Calculated properties

## K2PtSn2 (Cmmm)
r2SCAN+rVV10 results
flat-surface solar absorptance: 54 %
quasi-static Q_LSPR (−ε_1/ε_2) at 633 nm: 0.39
power reflection coefficient at 633 nm: 48 %
visible light transmission (VLT) at 10 nm film thickness: 63 %
reflectivity difference ΔR between polarisations at λ = 633 nm: 35 points

## RhIrO4 (P21/c)
r2SCAN, from the optical spectrum results
free-carrier plasma energy: 3.21 eV

## LiBaP (P-6m2, hexagonal)
r2SCAN+rVV10 results
static dielectric constant: 20.6

## AgC2O2 (C2/m, monoclinic)
HSE06 results
calculated band-gap energy: 2.26 eV

## caesium tantalate (CsTaO3) (R3m, rhombohedral)
r²SCAN results
static dielectric constant: 14.2

## HfGeTe4 (P-3m1, trigonal)
r2SCAN+rVV10 results
calculated band-gap energy: 0.00 eV
experimental value: HfGeTe4 (Cmc21): optical gap = 0.6 eV (assuming an indirect gap, at room temperature, from a Tauc plot of absorption)

## LaAlH2 (Cmcm, orthorhombic)
r²SCAN results
density: 4.78 g cm⁻³
atomisation energy per atom: 3.60 eV/atom
DOS at E_F: 0.131 per eV per atom

## ScGaO3 (R3m)
r²SCAN results
clamped-ion permittivity ε_∞ computed with the r2SCAN functional: 4.14

## calcium metaphosphate (CaP2O6) (Pbca, orthorhombic), ISPIN = 1
r²SCAN results
average volume per atom: 14.8 Å³ per atom
experimental value: CaP2O6 (Cc): volume = 13.07 Å³/atom (296 K, diffraction)

## Sr3SiO (Imma, orthorhombic)
HSE06 results
calculated band-gap energy: 0.61 eV
experimental value: Sr3SiO (Pnma): band gap = 0.84 eV (powder, diffuse reflectance)

## CaSbBr (P4/nmm, tetragonal)
r2SCAN+rVV10, for the best-conducting or the mean polarisation results
remark: above a zero of ε1 at 2.76 eV that is too damped to count
lowest plasmon energy (best-conducting or mean polarization): 11.54 eV

## La2YbY2 (R-3m)
r²SCAN results
density: 5.79 g cm⁻³
atomisation energy per atom: 3.58 eV/atom
DOS at E_F: 1.136 per eV per atom